hcp Ru was studied in WC, where its volume equals 13 Å³/atom. When it is measured, the volume is 13.55 Å³/atom (diffraction).

Al2CS (space group R-3m) (+1% uniaxial strain along [1-100]) was studied in DFT (PBE), where its density of states within about 0.2 eV of the Fermi level equals 0.036 states/eV per atom, its energy relative to the unstrained cell equals 1.184 meV/atom and its uniaxial stress, positive in tension equals 3.144 GPa.

akimotoite (MgSiO3) (space group R-3, no. 148) was studied in HSE06@PBE, where its calculated smallest direct gap equals 8.466 eV. When MgSiO3 (enstatite, Pbca) is measured, the band gap is 8.8 eV (300 K, normal-incidence specular reflectance).

Within DFT (PBE), Ni6BSi2 (space group P-62m) (-0.5% biaxial strain in the (0001) plane) is found to have a density of states within about 0.2 eV of the Fermi level of 0.448 states/eV per atom, an energy relative to the unstrained cell of 0.228 meV/atom and a mean in-plane stress, positive in tension of -0.796 GPa.

Within DFT (PBEsol), SrPb (space group Cmcm, no. 63) (uniaxial [100] strain of +1%) is found to have a calculated band gap of 0.0 eV.

Ti2NbN3 (space group P-3m1) was studied in DFT (PBEsol), where its lattice constant a equals 3.008 Å, its lattice constant c equals 7.434 Å, its density equals 6.576 g/cm³ and its mean distance to the nearest neighbour equals 2.116 Å.

Within PET-OMAD-S (machine-learned potential), Zr2Ti4NbN7 (space group R-3m, no. 166) is found to have a bulk modulus of 258 GPa.

Within DFT (PBE), HfZr3Si2Ge2 (space group Pm) (on the lattice of HfTi3Si2Ge2) is found to have a density of states within about 0.2 eV of the Fermi level of 0.206 states/eV per atom.